Calculated properties

Task: estimate the PBEsol result for tetragonal BaHfZn2 in P4/mmm (+1% uniaxial strain along [110]).
Answer: mean transverse strain -0.170 %

Task: estimate the HSE06@PBE result for orthorhombic SrZnF4 in Cmc2_1.
Answer: calculated band gap 6.91 eV

Task: estimate the PET-OMAD-S+D3(BJ) (machine-learned potential) result for 3R-WS2 in R3m (at 1 GPa).
Answer: lowest optical phonon at the zone centre (negative if imaginary) 293.0 cm⁻¹

Task: estimate the rVV10 result for trigonal ordered MoS1.5Te0.5 in P3m1.
Answer: calculated smallest direct gap 0.753 eV

Task: estimate the r²SCAN result for tetragonal Al4PSbAs2 in I-4 (+2.4% biaxial strain in the (110) plane, other dimensions held).
Answer: calculated band gap 1.35 eV

Task: estimate the PBE result for trigonal BaSrMg4Bi4 in P-3m1.
Answer: energy of formation -0.61 eV/atom

Q: What does PET-OMat-S+D3(BJ) (machine-learned potential) give for trigonal YGaAl2N4 in P3m1 (-2% uniaxial strain along [0001])?
A: The volume is 12.3 Å³/atom.

Q: What does PBEsol give for rhombohedral Ir4Cd in R-3m?
A: The volume is 14.8 Å³/atom.

Task: estimate the r²SCAN result for tetragonal TiTaO4 in P-42_1m (-2.25% biaxial strain in the (001) plane).
Answer: volume 11.1 Å³/atom

Q: What does PET-OMat-S (machine-learned potential) give for GaAlP2 in P-4m2 (-1.6% biaxial strain in the (100) plane)?
A: The volume is 20.4 Å³/atom.

Q: What does PBEsol give for tetragonal TiTaNbCo9 in P4mm?
A: The density is 10.41 g/cm³, the mean distance to the nearest neighbour is 2.507 Å, the lattice constant a is 3.568 Å, the lattice constant c is 10.68 Å and the mean distance from the Nb site to its 12 nearest neighbours is 2.529 Å.

Q: What does SCAN give for monoclinic Ta3VO10 in Pm (remark: doubtful: it includes the strain energy of another functional's geometry)?
A: The energy of formation is -2.91 eV/atom.

Experiment gives Mn2P2O7 (C2/m) a volume of 11.45 Å³/atom (diffraction).
Task: estimate the SevenNet-0 (machine-learned potential) result for thortveitite-type Mn2P2O7 in C2/m.
Answer: volume 11.9 Å³/atom

Task: estimate the r2SCAN+rVV10 result for tetragonal Co2Ni3Si10 in I4/mmm.
Answer: density of states within about 0.4 eV of the Fermi level 0.172 states/eV per atom

Q: What does r²SCAN give for triclinic CuPbF6 in P-1 (+2.25% shear strain between [001] and [100])?
A: The net moment is 0.12 μB/atom.

Q: What does PBEsol give for tetragonal AlNbCo6 in P4/mmm (remark: doubtful: it includes the strain energy of another functional's geometry)?
A: The energy of formation is -0.19 eV/atom.

Q: What does rigid-ion Morse (force field) give for orthorhombic Mg2ZnO3 in Immm (-2.4% biaxial strain in the (010) plane, other dimensions held)?
A: The energy relative to the unstrained cell is 15.60 meV/atom and the mean in-plane stress, positive in tension is -12.03 GPa.

Task: estimate the PBE result for orthorhombic ordered Ge0.5Si0.5O2 in Cmmm (+1.5% shear strain between [001] and [010]).
Answer: calculated band gap 2.69 eV

Q: What does PBE give for AlInSiGeO7 in P1 (on the lattice of ScInSiGeO7)?
A: The calculated smallest direct gap is 2.235 eV.

Q: What does HSE06@PBE give for trigonal InGaSSe in P3m1 (+3% biaxial strain in the (0001) plane)?
A: The calculated band gap is 0.69 eV.

Task: estimate the HSE06@PBE result for beta-Y2Si2O7 in C2/m (+0.8% uniaxial strain along [001]).
Answer: calculated smallest direct gap 6.594 eV

Task: estimate the PBEsol result for BaSrHfGeO6 in F-43m (remark: without LO-TO splitting).
Answer: top optical phonon 797 cm-1

Task: estimate the LDA result for 1T-HfSe2.
Answer: lowest optical phonon at the zone centre (negative if imaginary) 98.01 cm⁻¹

Q: What does LDA give for hexagonal HfZrTiN3 in P-6m2 (+0.5% biaxial strain in the (0001) plane)?
A: The density of states within about 0.4 eV of the Fermi level is 0.297 states/eV per atom.

Q: What does PET-OMat-S (machine-learned potential) give for tetragonal ordered Sc0.5In0.5N in P4/mmm?
A: The bulk modulus is 177 GPa.

Task: estimate the MACE-MPA-0 (machine-learned potential) result for orthorhombic CdZnSnO4 in Imma.
Answer: bulk modulus 125 GPa

Q: What does PW91 give for VNbCN in P3m1 (-1.5% biaxial strain in the (11-20) plane)?
A: The calculated band gap is 0.00 eV.

Task: estimate the PBEsol result for TaPtAl2 in Pmc21 (-2% uniaxial strain along [001]).
Answer: lattice constant a 4.537 Å, lattice constant b 5.741 Å, lattice constant c 4.764 Å, density 11.51 g/cm³, mean distance to the nearest neighbour 2.696 Å and shortest distance from Ta to its first shell of neighbours 2.724 Å

Q: What does LAK give for orthorhombic Zr2WVO8 in Cmmm (-1.5% biaxial strain in the (001) plane)?
A: The net moment is 0.25 μB/atom.

Q: What does CHGNet 0.3.0 (machine-learned potential) give for spinel FeNi2S4 (+0.75% biaxial strain in the (111) plane)?
A: The energy relative to the unstrained cell is 0.577 meV/atom and the mean in-plane stress, positive in tension is 0.790 GPa.

Q: What does LDA give for tetragonal IrRhAl2 in P4/mmm (+2% biaxial strain in the (001) plane, other dimensions held)?
A: The lowest optical phonon at the zone centre (negative if imaginary) is 115.5 cm⁻¹.

Task: estimate the PBE result for a free-standing 2D crystal of Ge5SnO6.
Answer: mean electron mass 0.89 m_e